LAK predicts that OsGe2 (osmium digermanide) (C2/m, no. 12) has an E_f of 0.0 eV per atom.

PBE gives iridarsenite (IrAs2) (P21/c) an E_f of -0.5 eV per atom.

LAK gives chalcopyrite AgGaSe2 (I-42d) an E_f of -0.6 eV per atom. Measurements on it find a formation enthalpy of -239.4 kJ/mol (298 K, EMF).

r2SCAN-L gives Zn3P2S8 (P-4n2) an E_f of -0.5 eV per atom.

r2SCAN0 predicts that ZrCuCsS3 (Cmcm, no. 63) has an E_f of -1.6 eV per atom.

r2SCAN, corrected for spin-orbit coupling predicts that orthorhombic strontium plumbate (Pnma, no. 62) has an E_f of -1.9 eV per atom. When it is measured, the formation enthalpy is -1.968 eV/atom (powder, 298.15 K, isoperibol solution calorimetry in 6M HCl).

PBE predicts that Y5Si3 (P63/mcm) has an E_f of -0.7 eV per atom.

r²SCAN gives Na2O (sodium oxide) (Fm-3m, no. 225) an E_f of -1.3 eV per atom. In experiments on it, the formation enthalpy is -415.9 kJ/mol (298 K).

vdW-DF-cx predicts that Mg2Cu (Fddd) has an E_f of -0.1 eV per atom. Measurements on Mg2Cu (Fddd) find a formation enthalpy of -29.5 kJ/mol (orthorhombic, 298 K).

r2SCAN, corrected for spin-orbit coupling gives TlPbI3 (thallium lead iodide) (Cmcm, no. 63) an E_f of -0.7 eV per atom.

HSEsol predicts that SnAu2K2S4 (P-1, no. 2) has an E_f of -0.7 eV per atom.

AM05 gives Os2Si3 (osmium sesquisilicide) (Pbcn, no. 60) an E_f of -0.5 eV per atom. In the lab, it shows a formation enthalpy of -49.5 kcal/mol (298 K).

PBE predicts that EuKGeS4 (P21, no. 4) has an E_f of -1.1 eV per atom.

revTPSS predicts that C15 TaV2 (Fd-3m) has an E_f of -0.1 eV per atom.

PBE predicts that KGaSnSe4 (I222) has an E_f of -0.7 eV per atom.

PBEsol predicts that cerussite (lead carbonate) (Pnma, no. 62) has an E_f of -1.4 eV per atom. When it is measured, the formation enthalpy is -699.2 kJ/mol (cerussite, 298.15 K).

LDA gives CsIO3 (R3m) an E_f of -1.2 eV per atom. In the lab, CsIO3 (phase not stated) shows a formation enthalpy of -525.9 kJ/mol (298 K).

MS2 predicts that α-WB (I41/amd) has an E_f of -0.3 eV per atom. Experimentally, WB (I41/amd) has a formation enthalpy of -17 kcal/mol (298 K).

LDA predicts that Aurivillius-phase strontium bismuth niobate (Cmc21, no. 36) has an E_f of -2.6 eV per atom.

r2SCAN+rVV10, corrected for spin-orbit coupling gives HfB2O5 (P21/c) an E_f of -3.1 eV per atom.

HSE06+D3 gives Ag3CuS2 (I41/amd) an E_f of -0.1 eV per atom.

r2SCAN+D4 predicts that A15 Nb3Al (Pm-3n) has an E_f of -0.2 eV per atom. When it is measured, the formation enthalpy is -77 kJ/mol (powder, 298 K, Knudsen effusion vapour pressure).

r2SCAN+D3 predicts that tetragonal magnesium fluoride has an E_f of -3.9 eV per atom. Experimentally, it has a formation enthalpy of -1124.2 kJ/mol (298 K).

PBE0 gives rock-salt RbBr (Fm-3m) an E_f of -1.9 eV per atom. In experiments on RbBr (Fm-3m), the formation enthalpy is -389.2 kJ/mol (298 K).